DFT results

When tetragonal BaO2 in I4/mmm is calculated with revPBE, the static relative permittivity is 23.1. As measured, it has a static permittivity of 10.7 (298 K, at 2 MHz).

We ran DD-RSH-CAM with spin-orbit coupling on monoclinic Y$_{2}$Mo$_{4}$O$_{15}$ in P2$_{1}$/c, monoclinic (r2SCAN-optimized structure) and found that its calculated band gap is 6.62 eV. Experimentally, it has an optical gap of 3.5 eV (roughly, from a Tauc plot for an indirect gap, at an unstated temperature, by diffuse reflectance, on a powder).

We ran G0W0@r²SCAN, plus r²SCAN's shift by spin-orbit coupling on tetragonal bismuth oxyselenide in I4/mmm, tetragonal (r2SCAN-optimized structure) and found that its calculated minimum direct band gap is 1.69 eV.

We ran r²SCANh on monoclinic Tl$_{2}$Hg$_{3}$Se$_{4}$ in C2/c, monoclinic (at the r2SCAN+rVV10 geometry) and found that its calculated band gap is 1.86 eV. As measured, it has an optical gap of 1.57 eV (at an unstated temperature).

When cubic cadmium fluoride is calculated with r²SCANh, the calculated band gap is 4.86 eV. As measured, it has a band gap of 8.0 eV (cubic fluorite).

We ran optB88-vdW on SrMg3SiN4 in I41/a and found that its formation energy from the elements is -1.20 eV atom⁻¹.

When hexagonal Mn5Si3 in P63/mcm is calculated with B3LYP, the formation energy from the elements is -0.06 eV atom⁻¹. In the lab, it shows a formation enthalpy of -48 kcal/mol, or -0.26 eV/atom (D88, 298 K).

When Nowotny–Juza lithium zinc nitride (r2SCAN-optimized structure) is calculated with DD-RSH-CAM with spin-orbit coupling, the calculated minimum direct band gap is 2.26 eV. Experimentally, it has a band gap of 1.91 eV (at an unstated temperature).

We ran PBE on tetragonal lanthanum oxytelluride in I4/mmm, tetragonal and found that its V/N is 22.6 Å3/atom. Experimentally, it has a volume of 22.26 Å³/atom (diffraction).

When cubic GdAl$_{2}$ in Fd-3m, cubic is calculated with rev-vdW-DF2, the c$_{33}$ is 165 GPa, the c$_{44}$ is 58.2 GPa and the c$_{66}$ is 58.2 GPa. As measured, it has a C44 of 64.61 GPa (4 K, measured elastic constants).

When D03 triiron aluminide is calculated with OFR2, the V/N is 11.5 Å3/atom.

When Pb5Ge3O11 in P3 is calculated with BLYP, the V/N is 19.2 Å3/atom. Experiment gives it a volume of 16.95 Å³/atom (298 K, diffraction).

When tetragonal Ba$_{3}$InS$_{4}$Cl in I4/mcm, tetragonal is calculated with vdW-DF2, the formation energy from the elements is -2.00 eV atom⁻¹.

When gadolinium aluminate perovskite in Pnma, orthorhombic is calculated with optB86b-vdW (remark: in its own antiferromagnetic order), the net magnetic moment μ is 0.00 μB/atom.

We ran r²SCANh on delta′-LiAl3 in Pm-3m and found that its c$_{33}$ is 152 GPa, its c$_{44}$ is 41.4 GPa and its c$_{66}$ is 41.4 GPa.

When rhombohedral YFe$_{3}$ in R-3m, rhombohedral is calculated with r2SCAN, the lattice parameter a is 5.188 Å and the c lattice constant is 24.366 Å. Experimentally, it has a = 5.133, c = 24.6 Å (PuNi3 type).

We ran PBE+U on spinel zinc chromite and found that its electronic dielectric constant is 5.14.

When Rb3Ti3O(PO4)3(P2O7) in Pca21 is calculated with r²SCAN+D3, the lattice parameter a is 18.247 Å, the b-axis lattice constant is 6.303 Å and the c lattice constant is 14.776 Å. When it is measured, a = 18.297, b = 6.304, c = 14.794 Å (orthorhombic, single crystal, 296.15 K, single-crystal XRD, on the paper's own axes).

When monoclinic Ba$_{2}$GaSe$_{4}$ in P2$_{1}$/c, monoclinic is calculated with PBE, the calculated band gap is 1.09 eV. In the lab, Ba2GaSe4 (P21/c) shows a band gap of 1.63 eV (UV/vis/NIR diffuse reflectance).

When type-a potassium copper fluoride is calculated with PBE (remark: the highest of several in any direction), the ω$_{LO}$(q → 0) is 476 cm⁻¹.

We ran r²SCAN+D3 on ZrMo$_{2}$ Laves phase and found that its V/N is 18.0 Å3/atom. Measurements on ZrMo2 (Fd-3m) find a volume of 18.36 Å³/atom (diffraction).

We ran B3LYP on MnGeAs2 in I-42d and found that its spin magnetic moment of Mn is 4.27 μB.

When monoclinic KAsSe$_{2}$ in Cc, monoclinic (at the r2SCAN+rVV10 geometry) is calculated with HSE06, the calculated band gap is 2.29 eV.

We ran r2SCAN on alpha-FeP4 in P21/c and found that its cohesion energy is 3.99 eV atom⁻¹.